ScZrMn3Co (No. 186) / DFT (r2SCAN) / bulk modulus 95 GPa
NiAs-type MnTe / DFT (r2SCAN) / bulk modulus 54 GPa [measured: bulk modulus 54 GPa]
Mn3CoIr4 (No. 164) / DFT (r2SCAN) / bulk modulus 219 GPa
CaTi3O6 (No. 206) / DFT (r2SCAN) / bulk modulus 162 GPa
Ba2NiCoN2 (No. 12) / DFT (r2SCAN) / bulk modulus 53 GPa
Li2MgCdHfO5 (P1) / DFT (r2SCAN) / bulk modulus 131 GPa
Fe3Rh5Si2 (No. 127) / DFT (r2SCAN) / bulk modulus 202 GPa
Na3HfWO5 (C2/m) / r2SCAN+U / bulk modulus 98 GPa
Zr6NS5O21F15 (P1) / DFT (r2SCAN) / bulk modulus 15 GPa
SrTiF6 (No. 148) / DFT (r2SCAN) / bulk modulus 3 GPa
Sc2HfNbSi2 (No. 115) / DFT (r2SCAN) / bulk modulus 113 GPa
ScTa2Mo2Co10Zn5 (No. 139) / DFT (r2SCAN) / bulk modulus 174 GPa
Ir2Si3Te3 (R-3) / r2SCAN+rVV10 / bulk modulus 119 GPa
Ag2HgGeTe4 (P-42c) / r2SCAN+rVV10 / bulk modulus 46 GPa
Pd6Tl2H (P4/mmm) / DFT (r2SCAN) / bulk modulus 148 GPa
Au3HSe2O8 (No. 12) / DFT (r2SCAN) / bulk modulus 27 GPa
Cu3MgFe8O16 (No. 115) / r2SCAN+U / bulk modulus 173 GPa
Ca2Sb2O7 (No. 227) / DFT (r2SCAN) / bulk modulus 164 GPa [measured: Ca2Sb2O7 (Imma): bulk modulus 154.6 GPa (295 K, high-pressure X-ray diffraction to 9.23 GPa)]
CrVO3 (R-3) / r2SCAN+U / bulk modulus 229 GPa
Pd2TiIn (No. 225) / DFT (r2SCAN) / bulk modulus 158 GPa
Mn6SiO8 (No. 82) / r2SCAN+U / bulk modulus 36 GPa
Zr11VO24 (No. 1) / r2SCAN+U / bulk modulus 204 GPa
V2O5 (No. 12) / r2SCAN+rVV10 / bulk modulus 59 GPa [measured: V2O5 (Pmmn): bulk modulus 50 GPa]
Ba3SnTe (No. 62) / DFT (r2SCAN) / bulk modulus 24 GPa
Fe21Ga7O40 (No. 5) / r2SCAN+U / bulk modulus 184 GPa
Mg2ScCr3O6(CO3)2 (No. 1) / DFT (r2SCAN) / bulk modulus 118 GPa
Ca5TeS4 (R-3m) / r2SCAN+rVV10 / bulk modulus 58 GPa
FeCo5Al6As2 (Cm) / DFT (r2SCAN) / bulk modulus 109 GPa
Li4CoFeS4 (Cm) / DFT (r2SCAN) / bulk modulus 43 GPa
Gd4MgMnCr2O12 (No. 2) / r2SCAN+U / bulk modulus 188 GPa
FeO2 (No. 46) / r2SCAN+U / bulk modulus 13 GPa
Ti7Co3Zn2C7 (P4/mmm) / DFT (PBEsol) / bulk modulus 229 GPa